Y2RhZn (P4/mmm); DFT-PBEsol; energy of formation: -0.58 eV/atom
MgZrBi₂ (R3̄m); MACE-MPA-0 (machine-learned potential) (remark: without LO-TO splitting); top optical phonon: 165 cm-1
CoAl₄ (C2/m), at 10 GPa; DFT-PBEsol; density of states within about 0.2 eV of the Fermi level: 0.395 states/eV per atom
rhombohedral barium titanium oxide (R3m), +1.6% biaxial strain in the (10-10) plane, other dimensions held; DFT-PBE; mean distance to the nearest neighbour: 2.049 Å; shortest distance from O to its first shell of neighbours: 1.860 Å; longest distance from O to its first shell of neighbours: 1.866 Å
ordered Hf₀.₅Zr₀.₅N (Pmma), -3.6% biaxial strain in the (010) plane; DFT-PBE; density of states within about 0.2 eV of the Fermi level: 0.226 states/eV per atom; energy relative to the unstrained cell: 58.17 meV/atom; mean in-plane stress, positive in tension: -22.72 GPa
CdZn₂In₂O₆ (R3m); rSCAN; hole mass (harmonic mean over directions): 1.254 m_e
Mg3Sc2N4 (C2/c); DFT-PBE; mean distance from the Sc site to its 4 nearest neighbours: 2.166 Å
CdSnO₂ (P4mm); MACE-MPA-0+D3(BJ) (machine-learned potential); energy of formation: -1.16 eV/atom
Ca2GaSbO6 (P4/mmm); MACE-MPA-0 (machine-learned potential) (remark: without LO-TO splitting); top optical phonon: 795 cm-1
diamond cubic elemental silicon (Fd3̄m); DFT (LDA); volume: 19.6 Å³/atom; vs experimental value: volume = 20.02 Å³/atom (298 K, diffraction)
Ge₃Hf₃N₈ (P6̄), -2% biaxial strain in the (0001) plane; DFT-PBEsol; mean electron mass: 0.31 m_e
ordered Hf₀.₈Zr₀.₂O₂ (C2/m), at 5 GPa; WC; calculated band gap: 3.59 eV